DFT results

- Hg2Zn3S4Se (Imm2): DFT (PBEsol) unit-cell parameter a 3.932 Å, length of lattice vector b 3.953 Å, cell length c 28.42 Å, density ρ 6.049 g/cm^3, average nearest-neighbour interatomic distance 2.384 Å, minimum distance between any two atoms 2.334 Å
- BiSb3Se2Te4 (Cm), neutral Sb vacancy (site 3 of 3), 30-atom cell: r2SCANh (remark: doubtful: the step to a band edge, which was taken from another method's bands, may not hold here) theoretical largest energy gap near the Fermi level 0.328 eV, theoretical E_LUMO − E_HOMO 0.000 eV
- In4Ga2Al2Sb3As5 (Cm): r2SCAN meta-GGA (remark: doubtful: it includes the strain energy of another functional's geometry) ΔE_f -0.34 eV/atom
- Mg2ZnO3 (Immm): DFT (PBE) theoretical band gap 2.67 eV
- zinc blende beryllium telluride(110) surface, film thickness 17.8 Å: DFT (PBEsol) ionization energy 5.20 eV
- Mg2Zn4S3Te3 (Cm), Ga substituting for Zn (next to 1 S and 3 Te), 1 in 12: DFT (PBEsol) substitution energy E_sub 1.14 eV
- In2GaAl3P3As3(010) surface (Cm), film thickness 18.2 Å: r2SCAN+D3(BJ) ionization energy 5.49 eV
- Cu2GaBi (P-6m2), substitutional Ge on the Bi site, substituted fraction x = 1/8: DFT (PBEsol) unit-cell parameter a 4.023 Å, cell length c 5.028 Å, ⟨d_NN⟩ (dopant site, 6-fold coordination) 2.480 Å, volume change per atom -2.203 %
- NdMn2Si2 (I4/mmm): DFT (PBEsol) volume 15.7 A^3/atom; vs experiment: volume 16.98 Å³/atom (diffraction)
- InAl2P2As (Imm2), (100) surface, 8.0 Å film: DFT (PBE) EA 4.21 eV
- molybdenum sulfide selenide (MoSeS) (P-3m1): DFT-LDA theoretical largest energy gap near the Fermi level 0.640 eV, theoretical E_LUMO − E_HOMO 0.640 eV; vs experiment: MoSeS (P3m1): optical gap 1.68 eV (film, 1 layer, photoluminescence)
- Th2Cu (I4/mcm), neutral interstitial Cu, in the thorium-rich limit, using a cell of 24 atoms: PET-OMat-S (machine-learned potential) formation energy E_f 1.27 eV
- ordered InSb0.25As0.75 (P-43m): DFT (PBE) (remark: doubtful: the k-mesh, or the interpolation on it, may be too coarse) θ_D from the mean sound velocity 189.6 K
- TlPb(11-20) surface (R-3m), film thickness 10.3 Å: DFT-LDA WF 4.03 eV
- CrMnSe2 (P-3m1), (10-10) surface, 6.6 Å film: DFT (PBE) (remark: not the ground state) surface energy 0.48 J/m²
- lautite (CuAsS), neutral interstitial As, 24-atom supercell, referenced to the pure elements: DFT (PBE) formation energy E_f 2.03 eV